{"formula": "BiScMg2O6", "sg": "R3", "xc": "DFT (r2SCAN)", "lattice constant a [Å]": 5.294, "lattice constant c [Å]": 14.24}
{"formula": "ScYN2", "sg": "C2", "xc": "DFT (r2SCAN)", "lattice constant a [Å]": 5.772, "lattice constant b [Å]": 9.991, "lattice constant c [Å]": 5.768}
{"formula": "FeAcSrO4", "sg": "I4mm", "xc": "DFT (r2SCAN)", "lattice constant a [Å]": 3.887, "lattice constant c [Å]": 13.11}
{"formula": "Hf5YN6", "sg": "C2/m", "xc": "DFT (r2SCAN)", "lattice constant a [Å]": 5.604, "lattice constant b [Å]": 9.702, "lattice constant c [Å]": 5.614}
{"formula": "Ga7CuBa2", "sg": "Cmm2", "case": "Si_Ga center (site 1 of 5), on 1 of 21 sublattice sites", "xc": "DFT (r2SCAN)", "lattice constant a [Å]": 6.349, "lattice constant b [Å]": 6.344, "lattice constant c [Å]": 10.77, "mean distance from the doped site to its 5 nearest neighbours [Å]": 2.616, "change in volume per atom [%]": -0.565}
{"formula": "Mg2Ge2PAs3", "sg": "C2", "case": "In substituting for Ge, 1 in 8", "xc": "DFT (r2SCAN)", "lattice constant a [Å]": 12.58, "lattice constant b [Å]": 5.937, "lattice constant c [Å]": 5.891, "mean distance from the doped site to its 4 nearest neighbours [Å]": 2.593, "change in volume per atom [%]": 1.583}
{"formula": "antifluorite lithia", "case": "Al_Li center, on 1 of 32 sublattice sites", "xc": "DFT (r2SCAN)", "lattice constant a [Å]": 4.638, "mean distance from the doped site to its 4 nearest neighbours [Å]": 1.821}
{"formula": "strontium zirconium selenide (SrZrSe3)", "sg": "Pnma", "xc": "DFT (r2SCAN)", "lattice constant a [Å]": 9.034, "lattice constant b [Å]": 3.990, "lattice constant c [Å]": 14.57, "density [g/cm³]": 5.256, "mean distance to the nearest neighbour [Å]": 2.759, "mean distance from Sr to its 8 nearest neighbours [Å]": 3.257}
{"formula": "TiTa4C5", "sg": "R-3m", "case": "P_C center (site 2 of 3), on 1 of 20 sublattice sites", "xc": "DFT (r2SCAN)", "lattice constant a [Å]": 3.165, "lattice constant c [Å]": 38.71, "mean distance from the doped site to its 6 nearest neighbours [Å]": 2.421, "change in volume per atom [%]": 2.382}
{"formula": "LiNaCs2Te2", "sg": "P-4m2", "case": "Ca_Na center, on 1 of 4 sublattice sites", "xc": "DFT (r2SCAN)", "lattice constant a [Å]": 5.224, "lattice constant c [Å]": 8.450, "mean distance from the doped site to its 4 nearest neighbours [Å]": 3.031, "change in volume per atom [%]": 0.152}
{"formula": "TaLaGe", "sg": "P4/nmm", "xc": "DFT (r2SCAN)", "lattice constant a [Å]": 4.079, "lattice constant c [Å]": 8.447}
{"formula": "NbTa2N3", "sg": "P63/mmc", "case": "Pb_Ta center, on 1 of 16 sublattice sites", "xc": "DFT (r2SCAN)", "lattice constant a [Å]": 2.931, "lattice constant c [Å]": 17.73, "mean distance from the doped site to its 6 nearest neighbours [Å]": 2.477, "change in volume per atom [%]": 1.994}
{"formula": "In5MnLa", "sg": "P4/mmm", "xc": "DFT (r2SCAN)", "lattice constant a [Å]": 4.789, "lattice constant c [Å]": 7.710}
{"formula": "chalcopyrite cadmium tin arsenide", "case": "Zn_Cd center, on 1 of 8 sublattice sites", "xc": "DFT (PBEsol)", "remark": "doubtful: the k-mesh, or the interpolation on it, may be too coarse", "lattice constant a [Å]": 6.135, "lattice constant c [Å]": 11.76}
{"formula": "beta-yttrium pyrosilicate", "case": "Mn_Si center, on 1 of 6 sublattice sites", "xc": "hybrid DFT (HSE06)", "lattice constant a [Å]": 6.910, "lattice constant b [Å]": 8.992, "lattice constant c [Å]": 4.791, "mean distance from the doped site to its 4 nearest neighbours [Å]": 1.749, "change in volume per atom [%]": 1.511}
{"formula": "LaAl3Si", "sg": "I4mm", "xc": "DFT (r2SCAN)", "lattice constant a [Å]": 4.252, "lattice constant c [Å]": 11.13}
{"formula": "AlNiCo2", "sg": "P4/mmm", "xc": "DFT (PBEsol)", "lattice constant a [Å]": 3.449, "lattice constant c [Å]": 3.690}
{"formula": "V2LiNaS4", "sg": "P-3m1", "xc": "hybrid DFT (HSE06)", "lattice constant a [Å]": 3.235, "lattice constant c [Å]": 13.28, "density [g/cm³]": 3.588, "mean distance to the nearest neighbour [Å]": 2.432, "mean distance from S to its 3 nearest neighbours [Å]": 2.359}
{"formula": "fluorite-type In2Pt", "case": "Cr_In center, on 1 of 16 sublattice sites", "xc": "DFT (r2SCAN)", "remark": "doubtful: a missing or small moment may come from starting with too little spin, or none", "lattice constant a [Å]": 6.372, "mean distance from the doped site to its 4 nearest neighbours [Å]": 2.573, "change in volume per atom [%]": -1.813}
{"formula": "NbTi2N3", "sg": "Immm", "case": "at a (010) biaxial strain of -2%", "xc": "DFT (PBEsol)", "lattice constant a [Å]": 2.951, "lattice constant b [Å]": 4.298, "lattice constant c [Å]": 8.889}
{"formula": "barium metaniobate (BaNb2O6)", "sg": "Pbam", "case": "Pb_Nb center, 12.5% Pb doping", "xc": "DFT (r2SCAN)", "lattice constant a [Å]": 6.155, "lattice constant b [Å]": 10.53, "lattice constant c [Å]": 3.935, "mean distance from the doped site to its 6 nearest neighbours [Å]": 2.153, "change in volume per atom [%]": 1.977}
{"formula": "Cd4HgS2Se3", "sg": "P1", "case": "Cl substituting for S (next to 4 Cd), 1 in 6", "xc": "DFT (r2SCAN)", "lattice constant a [Å]": 4.316, "lattice constant b [Å]": 6.065, "lattice constant c [Å]": 11.37, "mean distance from the doped site to its 4 nearest neighbours [Å]": 2.821, "change in volume per atom [%]": 2.221}
{"formula": "Al2AsSb", "sg": "Pmc21", "xc": "hybrid DFT (HSE06)", "lattice constant a [Å]": 4.180, "lattice constant b [Å]": 7.237, "lattice constant c [Å]": 6.871, "density [g/cm³]": 4.004, "mean distance to the nearest neighbour [Å]": 2.517, "shortest distance between two atoms [Å]": 2.468}
{"formula": "TaTlSe3", "sg": "Pnma", "xc": "hybrid DFT (HSE06)", "lattice constant a [Å]": 9.818, "lattice constant b [Å]": 3.656, "lattice constant c [Å]": 15.16, "density [g/cm³]": 7.592, "mean distance to the nearest neighbour [Å]": 2.615, "shortest distance between two atoms [Å]": 2.369, "measured": "a = 9.554, b = 3.624, c = 14.727 Å (on the paper's own axes)"}
{"formula": "melilite-type CoCa2Si2O7", "case": "In_Co center, on 1 of 4 sublattice sites", "xc": "DFT (r2SCAN)", "lattice constant a [Å]": 7.921, "lattice constant c [Å]": 5.017, "mean distance from the doped site to its 4 nearest neighbours [Å]": 2.191, "change in volume per atom [%]": 3.017}
{"formula": "rock-salt GaN", "sg": "Fm-3m", "xc": "DFT (r2SCAN)", "lattice constant a [Å]": 4.225, "density [g/cm³]": 7.375, "mean distance to the nearest neighbour [Å]": 2.112, "mean distance from N to its 6 nearest neighbours [Å]": 2.112, "measured": "GaN (P63mc): density = 6.1 g/cm³ (298 K)"}
{"formula": "BiIn4Ag", "sg": "Pm", "case": "Pb_In center (site 3 of 4), 6.25% Pb doping", "xc": "DFT (PBEsol)", "remark": "doubtful: the cells may differ in a second way, such as a distortion that only some of them made, so their differences needn't come from the stated change", "lattice constant a [Å]": 6.620, "lattice constant b [Å]": 3.475, "lattice constant c [Å]": 6.658, "mean distance from the doped site to its 12 nearest neighbours [Å]": 3.488, "change in volume per atom [%]": 0.904}
{"formula": "ZnBeI4", "sg": "I222", "case": "Cd_Zn center, on 1 of 8 sublattice sites", "xc": "HSE06+D3", "lattice constant a [Å]": 6.313, "lattice constant b [Å]": 6.483, "lattice constant c [Å]": 11.61, "mean distance from the doped site to its 4 nearest neighbours [Å]": 2.792, "change in volume per atom [%]": 0.922}
{"formula": "MgHgSe2", "sg": "Pna21", "case": "Au substituting for Mg, 1 in 8", "xc": "DFT (r2SCAN)", "lattice constant a [Å]": 7.456, "lattice constant b [Å]": 8.485, "lattice constant c [Å]": 7.027, "mean distance from the doped site to its 4 nearest neighbours [Å]": 2.604, "change in volume per atom [%]": -0.291}
{"formula": "A15 trichromium silicide", "xc": "DFT (r2SCAN)", "lattice constant a [Å]": 4.480, "density [g/cm³]": 6.799, "mean distance to the nearest neighbour [Å]": 2.306, "mean distance from Si to its 12 nearest neighbours [Å]": 2.504, "measured": "a = 4.555 Å (A15), density = 6430 kg/m³ (A15)"}
{"formula": "Sc5SbTe4", "sg": "I4/m", "case": "Se substituting for Te, 1 in 12", "xc": "DFT (r2SCAN)", "lattice constant a [Å]": 9.268, "lattice constant c [Å]": 5.862, "mean distance from the doped site to its 6 nearest neighbours [Å]": 2.687, "change in volume per atom [%]": -1.373}
{"formula": "Bi2Ni", "sg": "Pa-3", "xc": "DFT (r2SCAN)", "lattice constant a [Å]": 6.537, "density [g/cm³]": 11.33, "mean distance to the nearest neighbour [Å]": 2.692, "shortest distance between two atoms [Å]": 2.692}